Calculated properties

BaMnTaN3 in I4mm
functional: r2SCAN
theoretical least direct gap: 1.03 eV

W2MnB4 in Immm, (015) surface
functional: PBEsol
work function: 5.02 eV

ScZn2Ge3 in I4/mmm
functional: r2SCAN
density: 5.84 g/cm³
energy above competing phases: 132 meV/atom
cohesive energy: 3.29 eV/atom
states at Fermi level: 0.34 per eV per atom

KMnSb in P4/nmm
functional: HSE06 fit to orders, Monte Carlo
remark: classical, and 325 K with the quantum factor
Néel temperature by the fit to orders in HSE06: 232 K

Cs3FeI3Br2F in P1
functional: r2SCAN+U
volume: 46.0 Å³ per atom

LiBeTiF7 in R3
functional: the RPA on the volume (on r2SCAN's orbitals)
volume by the RPA: 15.04 Å³ per atom

calcite-type InBO3
functional: r2SCAN
density: 5.49 g/cm³
cohesive energy: 5.71 eV/atom

MnFe2IrO6 in P1
functional: HSE06
largest atomic moment: 3.90 μB
magnetisation: 0.45 T
lead of parallel spins over the best other order: -111 meV per magnetic atom

Rh2GeS5 in C2
functional: r2SCAN+rVV10
formation energy: -0.53 eV per atom

CoFe4B12N12Se3S2 in C2/m
functional: r2SCAN
density: 3.27 g/cm³
energy above competing phases: 32 meV/atom
cohesive energy: 6.04 eV/atom

Ti5Fe4Ru in P4/m
functional: r2SCAN
volume: 13.1 Å³ per atom

Mn3RuGaSb5 in P3m1
functional: r2SCAN+rVV10
formation energy: -0.08 eV per atom

SnNbO3 in P-1
functional: r2SCAN+rVV10
volume: 16.0 Å³ per atom

Fr3KPt2BiSb3 in P21/m
functional: r2SCAN+rVV10
volume: 38.3 Å³ per atom

Nd2Tb4O8(O2) in Cm
functional: r2SCAN
density: 7.91 g/cm³
energy above competing phases: 47 meV/atom

NiCoTe3 in Cmc21
functional: r2SCAN+rVV10
remark: the magnetic order is undecided
net magnetic moment: 0.21 μB per atom

Ga2GeTe4 in P21
functional: r2SCAN+rVV10
formation energy: -0.27 eV per atom

Mg19P2N10Te in P63/mmc
functional: r2SCAN
theoretical band gap: 1.44 eV

ZrRu2O6 in P42/mnm
functional: r2SCAN
net magnetic moment: 0.00 μB per atom

ErY3Cu4Ge4 in P-3m1
functional: r2SCAN+rVV10
formation energy: -0.76 eV per atom

Y2ZnGeO6 in P-1
functional: r2SCAN
net magnetic moment: 0.00 μB per atom

SiB2CS2 in P3m1
functional: derived from diffusion Monte Carlo on cohesion (with LDA's fixed nodes) and from the RPA on formation and cohesion (on r2SCAN's orbitals)
shortfall of the RPA's cohesive energy: 0.35 eV per atom

gray As in R-3m
functional: r2SCAN+rVV10
volume: 21.9 Å³ per atom
experimental value: volume 21.30 Å³/atom (4 K, diffraction)

K2Cu4NiCoS5 in I-4m2
functional: r2SCAN
bulk modulus: 51 GPa